Computed values

formula & symmetry & case & functional & remark & result & experiment \\
\hline
YFI₂ & P6₃/mmc & - & PET-MAD-S 1.6+D3(BJ) (machine-learned potential) & - & compression modulus 29 GPa & - \\
In3AlP4 & P-4m2 & - & HSE & - & calculated minimum direct band gap 1.906 eV & In3AlP4 (alloy, P63mc): band gap = 2.05 eV (nanostructure, 300 K, cathodoluminescence) \\
Mg₃Lu & Fm3̄m & - & HSE & without LO-TO splitting & highest Γ-point phonon frequency 237 1/cm & - \\
YAgSSe & R3̄m & - & PET-MAD-S 1.6 (machine-learned potential) & - & volume per atom 23.5 Å³ per atom & - \\
Nb2B & R3m & - & r²SCAN & without LO-TO splitting & highest Γ-point phonon frequency 857 1/cm & - \\
In₂Ga₂P₃As & R3m & - & DFT-LDA & doubtful: it includes the strain energy of another functional's geometry & formation energy per atom -0.27 eV atom⁻¹ & - \\
MnNi7 & Fm-3m & - & r²SCAN & - & lowest zone-center optical phonon frequency (negative if imaginary) 141.7 1/cm & - \\
Ba₂SrCu₃O₆ & C2/m & ε_biax = +2.4% in the (100) plane & PET-OMAD-S (machine-learned potential) & - & volume per atom 14.6 Å³ per atom & - \\
Zn2HfSnO6 & P21/c & - & B3LYP & - & calculated energy band gap 4.61 eV & - \\
Ti4Co7Ni & P2/m & - & r²SCAN & - & mass per unit volume 7.702 g/cc; mean NN distance 2.451 Å; lattice parameter along the a axis 4.653 Å; unit cell dimension b 4.663 Å; lattice parameter c 6.585 Å; conventional unit cell angle β 90.20 deg & - \\
Ti₂NbCu & Fm3̄m & - & SevenNet-0 (machine-learned potential) & - & volume per atom 15.9 Å³ per atom & - \\
CV₂ & P3̄m1 & under uniaxial strain of -2.4% in the [112̄0] direction & DFT-LDA & doubtful & avg. Fermi velocity v_F 2.254 10⁵ m/s & - \\
CdZn₂S₃ & I4̄m2 & - & DFT-LDA & - & G_Hill 29.39 GPa; VRH Young's modulus 78.61 GPa; elastic stiffness c11 127.5 GPa; elastic stiffness c12 42.59 GPa; elastic stiffness c13 69.18 GPa & - \\
GaIn₂Sb₃ & P3m1 & - & GGA-PBEsol & - & mass per unit volume 5.637 g/cc; mean NN distance 2.735 Å; lattice parameter along the a axis 4.516 Å; lattice parameter c 11.08 Å; average of the 4 shortest interatomic distances from the In site 2.799 Å & - \\
ε-Ti2N & P42/mnm & +1.5% uniaxial strain along [110], other dimensions held & SCAN & - & electronic density of states near the Fermi level (within about 0.2 eV) 0.469 states/eV per atom & - \\
MgCdGe2P3As & P1 & +4.5% uniaxial strain along [010] & r²SCAN & - & lattice parameter along the a axis 5.739 Å; unit cell dimension b 6.096 Å; lattice parameter c 6.729 Å; mass per unit volume 4.027 g/cc; mean NN distance 2.410 Å; shortest As nearest-neighbour distance 2.442 Å & - \\
MoCu₃Zn₂ & P4/mmm & - & GGA-PBEsol & - & volume per atom 12.6 Å³ per atom & - \\
B₂S₃ & Cmc2₁ & - & GGA-PBEsol & - & calculated energy band gap 1.82 eV & B2S3 (phase not stated): band gap = 3.7 eV \\
C₃FN & P2₁/m & - & r²SCAN+D4+SOC & - & calculated energy band gap 4.79 eV & - \\
Zn2Cd3Te5 & I-4m2 & - & r²SCAN & doubtful: two programs disagree under PBEsol & orientationally averaged electronic relative permittivity ε_r,∞ 7.703; directionally averaged long-wavelength refractive index 2.775 & - \\
Ca2MgS3 & P-3m1 & - & DFT-LDA & - & hole eff. mass (directional harmonic avg.) 0.485 mₑ & - \\
CsCl-type NiMn & - & under uniaxial strain of +4.5% in the [001] direction & LAK & - & net spin moment 2.42 μB/atom & - \\
ZrCu2Ge & Fm-3m & - & r²SCAN & - & mass per unit volume 8.065 g/cc; mean NN distance 2.690 Å; lattice parameter along the a axis 6.211 Å; average of the 8 shortest interatomic distances from the Ge site 2.690 Å & - \\
Ti₃VMo₂Ru₂N₄ & C2 & - & PET-MAD-S 1.6 (machine-learned potential) & - & volume per atom 11.6 Å³ per atom & - \\
CaLi2Zn2 & I4/mmm & - & r²SCAN & without LO-TO splitting & highest Γ-point phonon frequency 369 1/cm & - \\
Na2BaP2 & I4/mmm & - & HSE & - & calculated energy band gap 0.69 eV & - \\
HfZrGe₂O₈ & Cm & - & HSE & - & mass per unit volume 6.171 g/cc; mean NN distance 1.909 Å; lattice parameter along the a axis 10.74 Å; unit cell dimension b 3.827 Å; lattice parameter c 7.605 Å; conventional unit cell angle β 110.8 deg & - \\
CoAl₃ & P6₃/mmc & - & r²SCAN & - & lattice parameter along the a axis 4.116 Å; lattice parameter c 7.500 Å; mass per unit volume 4.222 g/cc; mean NN distance 2.416 Å & - \\
GdAsO4 & I41/amd & - & r²SCAN & without LO-TO splitting & highest Γ-point phonon frequency 877 1/cm & highest zone-centre phonon = 887 cm⁻¹ (polarised Raman) \\
LaSc₂Mg₃ & P4/mmm & - & GGA-PBEsol & - & electronic density of states near the Fermi level (within about 0.2 eV) 1.020 states/eV per atom; G_Hill 24.64 GPa; VRH Young's modulus 62.43 GPa; elastic stiffness c11 60.76 GPa; elastic stiffness c12 32.96 GPa; elastic stiffness c13 39.43 GPa & - \\
Sn₃CdSSe₃ & R3m & - & r²SCAN & - & formation energy per atom -0.46 eV atom⁻¹ & - \\
Bi₂O₂Se & I4/mmm & under 7.5 GPa & HSE & - & calculated energy band gap 1.29 eV & - \\